According to CHGNet 0.3.0 (machine-learned potential), In7 Ni4 Sb1 in #160 (-1.2% isotropic strain within the (0001) plane) has a strain-induced change in total energy of 0.779 meV atom⁻¹ and a mean in-plane stress (negative in compression) of -0.521 GPa. At the PBEsol level, La1 Pt2 Si1 in #166 (uniaxial strain ∥ [11-20]: +2%, transverse dimensions constant) shows a density of electronic states g(E) within roughly 0.2 eV on either side of the Fermi level of 0.445 states/eV per atom, a mean magnitude of the group velocity on the Fermi surface of 6.305 10⁵ m/s, a strain-induced change in total energy of 4.690 meV atom⁻¹ and a uniaxial tensile stress (negative in compression) of 3.897 GPa. According to GFN1-xTB (tight binding), 2H-tungsten(IV) selenide has a mean atomic volume of 18.9 Å^3/atom. In experiments on WSe2 (P63/mmc), the volume is 20.15 Å³/atom (diffraction). According to PBEsol, germanium(II) telluride in #194 has a formation energy per atom of -0.07 eV atom⁻¹. Experiment gives GeTe (R3m) a formation enthalpy of -7.8 kcal/mol (298 K). At the PBE level, HfTi3O8 in Cmmm shows a calculated minimum direct band gap of 2.133 eV. According to PBE, Ag3 Al5 Cu4 in #35 (remark: doubtful) has a density of electronic states g(E) within roughly 0.4 eV on either side of the Fermi level of 0.280 states/eV per atom. At the PBE level, InGaPAs in P3m1 (-3% uniaxial strain along [0001], other dimensions held) (remark: without LO-TO splitting) shows an ω_max(Γ) of 343 cm^-1. At the PBE level, Ba1 O6 Pb1 Sn2 in #123 shows a mean atomic volume of 14.4 Å^3/atom. At the LDA level, sodium tetraiodoindate in #156 (remark: doubtful; without LO-TO splitting) shows an ω_max(Γ) of 163 cm^-1. According to PBE, N1 Ru2 in #166 (+5.4% [0001]/[1-100] shear strain) has a density of electronic states g(E) within roughly 0.2 eV on either side of the Fermi level of 1.083 states/eV per atom, a mean magnitude of the group velocity on the Fermi surface of 4.195 10⁵ m/s, a strain-induced change in total energy of 3.885 meV atom⁻¹ and a shear stress σs of 1.978 GPa. According to PBE, Nb4C3Si MAX phase (uniaxially strained by -3% along [0001]) (remark: doubtful) has a density of electronic states g(E) within roughly 0.4 eV on either side of the Fermi level of 0.352 states/eV per atom. According to B3LYP, As1 In3 Sb2 in #156 (+2.25% [0001]/[11-20] shear strain) (remark: doubtful: the run may have ended in a false, metastable or unconverged electronic or spin state) has a calculated minimum direct band gap of 0.525 eV. At the SCAN level, N5 Ta4 V1 in #187 (+1.6% isotropic strain within the (0001) plane) shows a mean atomic volume of 10.6 Å^3/atom. According to r2SCAN+rVV10, a nanosheet of As1 Mn2 P1 Te6 has a maximum site-projected spin moment of 3.551 μ_B. At the TPSS level, Ag1 Fe5 Ni4 Pt2 in #25 (+2.25% [010]/[001] shear strain) shows a net magnetization of 1.41 μB per atom. At the LDA level, Ag2 Hf2 O5 in #123 (remark: doubtful) shows a density of electronic states g(E) within roughly 0.2 eV on either side of the Fermi level of 0.098 states/eV per atom. According to r²SCAN, Cd1 Ge1 In2 O6 in #187 (P = 7.5 GPa) has a density of electronic states g(E) within roughly 0.2 eV on either side of the Fermi level of 0.072 states/eV per atom. At the PBEsol level, C2 Hf1 Ta1 in #166 shows a density of electronic states g(E) within roughly 0.2 eV on either side of the Fermi level of 0.276 states/eV per atom, a mean magnitude of the group velocity on the Fermi surface of 7.491 10⁵ m/s, a Drude plasma energy ħω_p averaged over directions of 6.283 eV, an intraband plasma frequency ωp (E ∥ ab) of 6.183 eV, a Drude plasma energy ħω_p along the c axis of 6.479 eV and a directionally averaged resistivity–mean free path product of 10.05 10⁻¹⁶ Ω m². At the r²SCAN level, Al2 O6 Pb1 Sn1 in #121 shows a crystal density of 7.491 g/cm^3, a mean nearest-neighbor separation of 1.996 angstrom, a cell length a of 5.323 angstrom, a lattice parameter c of 7.447 angstrom and an average Sn-site bond length (4 nearest neighbors) of 2.095 angstrom. At the GFN1-xTB (tight binding) level, Cu1 Pt7 in #225 (uniaxially strained by -0.5% along [110]) shows a strain-induced change in total energy of 0.014 meV atom⁻¹ and a uniaxial tensile stress (negative in compression) of -0.194 GPa. According to r²SCAN, body-centered cubic elemental ruthenium has a mean atomic volume of 14.0 Å^3/atom. In experiments on Ru (P63/mmc), the volume is 13.57 Å³/atom (diffraction). At the r²SCAN level, Sr4ZrSn3O12 in Pmmm (at 2 GPa) shows a me* of 0.32 m₀. According to GW (G0W0 from PBEsol), cubic perovskite lanthanum scandium oxide in #221 has a calculated band gap of 3.96 eV. As measured, LaScO3 (Pnma) has a band gap of 6.0 eV (onset of optical conductivity). At the PBEsol level, As1 Bi1 In2 in #115 shows a mean atomic volume of 25.7 Å^3/atom.